{"compound": "Hf2AsO2Br", "space_group": "P21", "method": "GGA-PBE", "Br–neighbour distance averaged over the 3 closest atoms [angstrom]": 2.827}
{"compound": "ordered Hf6AsS9.5Se1.5", "space_group": "P1", "system": "long dopant–dopant distance", "method": "GGA-PBE", "remark": "doubtful: it includes the strain energy of another functional's geometry", "energy change ΔE on forming the pair from isolated defects [eV]": -0.223}
{"compound": "Ir2Ni", "system": "(0001) film, about 13 Å thick ({111} on the underlying cubic axes), with Rh for the outermost Ir", "method": "LDA (VWN)", "computed bandgap [eV]": 0.0}
{"compound": "ordered In0.75Ga0.25Se0.75Te0.125S0.125", "system": "2D sheet", "method": "HSE", "remark": "doubtful", "EA [eV]": 4.0}
{"compound": "NbMoSSe3", "space_group": "P3m1", "system": "As substituting for S (next to 3 Nb), 1 in 6", "method": "GFN1-xTB (tight binding)", "remark": "doubtful: it relaxed to a cell whose proportions differ from the given one's by over 8%", "DOS near EF (about ±0.4 eV) [states/eV per atom]": 0.596}
{"compound": "SbGaSe2Te", "space_group": "R3m", "system": "2D sheet, 3 layers thick", "method": "r²SCAN", "computed bandgap [eV]": 0.0}
{"compound": "InAlS2O", "space_group": "C2", "method": "MACE-MPA-0 (machine-learned potential)", "formation energy [eV atom⁻¹]": -1.2}
{"compound": "Ti4Nb3Al9", "space_group": "P4/mmm", "system": "neutral Nb_{Al} defect (next to 8 Al and 4 Ti), calculated in a cell of 32 atoms", "method": "GGA-PBEsol", "DOS near EF (about ±0.4 eV) [states/eV per atom]": 0.613}
{"compound": "ordered ZrSn0.5Ge0.5O4", "space_group": "Immm", "method": "SevenNet-l3i5 (machine-learned potential)", "compression modulus [GPa]": 191}
{"compound": "(001) α-PbO2-type tin(IV) oxide surface", "space_group": "Pbcn", "system": "film thickness 10.5 Å", "experiment": "SnO2 (Pbcn): band gap 3.74 eV (film, optical transmission)", "method": "GGA-PBEsol", "computed min. direct gap [eV]": 0.596}
{"compound": "NbWMo2", "space_group": "Cmm2", "method": "r²SCAN", "atomic volume [Å³/atom]": 16}
{"compound": "ZrTiSi4", "space_group": "F222", "system": "(110) surface, 6.4 Å film", "method": "GGA-PBE", "DOS near EF (about ±0.2 eV) [states/eV per atom]": 0.528}
{"compound": "(111) vacancy-ordered double perovskite cesium chlorostannate surface", "system": "film thickness 11.9 Å", "method": "r²SCAN", "surface energy σ [J/m²]": 0.1}
{"compound": "(100) Ru2CoCuAl2 surface", "space_group": "Cmmm", "system": "film thickness 6.2 Å", "method": "WC", "DOS near EF (about ±0.2 eV) [states/eV per atom]": 1.188, "electron spin polarization in an energy window around EF [%]": -24.26, "largest single-site spin moment (m_max) [μ_B]": 1.543}
{"compound": "Mo3RuSi4", "space_group": "P-6m2", "method": "AM05", "DOS near EF (about ±0.4 eV) [states/eV per atom]": 0.383}
{"compound": "(10-10) Pt2Al3 surface", "space_group": "P-3m1", "system": "film thickness 10.9 Å", "method": "vdW-DF-cx", "remark": "doubtful: it includes the strain energy of another functional's geometry", "surface energy σ [J/m²]": 2.3}
{"compound": "RuFeBr6", "space_group": "R3", "system": "sheet, 2 layers", "method": "rev-vdW-DF2", "nearest-neighbor distance averaged over all atoms [angstrom]": 2.500, "thickness between the outermost atoms [angstrom]": 8.798, "mean interlayer distance [angstrom]": 5.914}
{"compound": "(001) SrCaGe surface", "space_group": "Pnma", "system": "film thickness 18.4 Å", "method": "GGA-PBE", "IP [eV]": 2.5}
{"compound": "YScTa2O8", "space_group": "P2", "method": "GGA-PBEsol", "atomic volume [Å³/atom]": 12}
{"compound": "TiSiO4", "space_group": "Cmmm", "method": "GGA-PBEsol", "direction-averaged hole mass mh (harmonic mean) [m₀]": 1.766, "polycrystalline shear modulus in the Voigt-Reuss-Hill approximation [GPa]": 149.7, "Young's modulus (Voigt–Reuss–Hill average) [GPa]": 375.9, "ν_VRH": 0.256, "longitudinal sound velocity vl (polycrystalline) [km s⁻¹]": 10.36}
{"compound": "Cd4Mg2S3Se3", "space_group": "P-3m1", "system": "Ag substituting for Cd (next to 3 S and 3 Se), 8.33% Ag", "method": "r²SCAN", "lattice parameter a [angstrom]": 3.863, "lattice constant c [angstrom]": 19.21, "mean dopant–neighbour distance over the 6 closest atoms [angstrom]": 2.796, "change in average atomic volume [%]": -0.424}
{"compound": "(001) rutile tungsten(IV) oxide surface", "system": "film thickness 6.8 Å", "method": "LDA+SOC", "remark": "doubtful", "DOS near EF (about ±0.2 eV) [states/eV per atom]": 0.154}
{"compound": "TiFeS2", "space_group": "P-3m1", "method": "AM05", "DOS near EF (about ±0.2 eV) [states/eV per atom]": 0.800, "mean magnitude of the group velocity on the Fermi surface [10⁵ m/s]": 2.251, "electron spin polarization in an energy window around EF [%]": -56.78, "largest single-site spin moment (m_max) [μ_B]": 2.491}
{"compound": "zinc-blende gallium mononitride", "experiment": "band gap 3.27 eV (zinc-blende, approximate value)", "method": "HSE", "computed bandgap [eV]": 2.8}
{"compound": "(001) δ-titanium(III) nitride surface", "system": "film thickness 6.3 Å", "experiment": "TiN (Fm-3m): work function 4.5 eV", "method": "GGA-PBE", "work function φ [eV]": 2.9}
{"compound": "HfTi2Fe", "space_group": "P4/mmm", "system": "(110) surface, 6.3 Å film", "method": "DFT-LDA", "remark": "doubtful", "surface energy σ [J/m²]": 2.1}
{"compound": "ordered Ta0.5Nb0.5N", "space_group": "P-6m2", "method": "DFT-LDA", "DOS near EF (about ±0.2 eV) [states/eV per atom]": 0.084, "polycrystalline shear modulus in the Voigt-Reuss-Hill approximation [GPa]": 248.2, "Young's modulus (Voigt–Reuss–Hill average) [GPa]": 607.5, "C11 [GPa]": 656.8, "C12 [GPa]": 234.7, "C13 [GPa]": 166.2}
{"compound": "(001) Hg2P3Cl surface", "space_group": "C2/c", "system": "film thickness 11.2 Å", "method": "GGA-PBE", "EA [eV]": 4.7}
{"compound": "(11-20) TiMoAlC surface", "space_group": "P-3m1", "system": "film thickness 7.6 Å", "method": "GGA-PBEsol", "nearest-neighbor distance averaged over all atoms [angstrom]": 2.202, "distance between the top and bottom atomic planes of the slab [angstrom]": 6.229, "minimum interatomic distance [angstrom]": 1.997}
{"compound": "(110) NbZrCN surface", "space_group": "P4/mmm", "system": "film thickness 9.0 Å", "method": "GGA-PBEsol", "computed bandgap [eV]": 0.0}
{"compound": "(11-20) MgCdZnO3 surface", "space_group": "P3m1", "system": "film thickness 4.7 Å", "method": "GGA-PBE", "EA [eV]": 4.3}
{"compound": "ordered BaZr0.5Ti0.5O3", "space_group": "P4mm", "system": "neutral V_{Ti} defect, calculated in a cell of 40 atoms", "method": "r2SCAN+D3(BJ)-ATM", "net magnetic moment of the simulation cell (spin only) [μ_B]": 4, "largest single-site spin moment (m_max) [μ_B]": 0.847}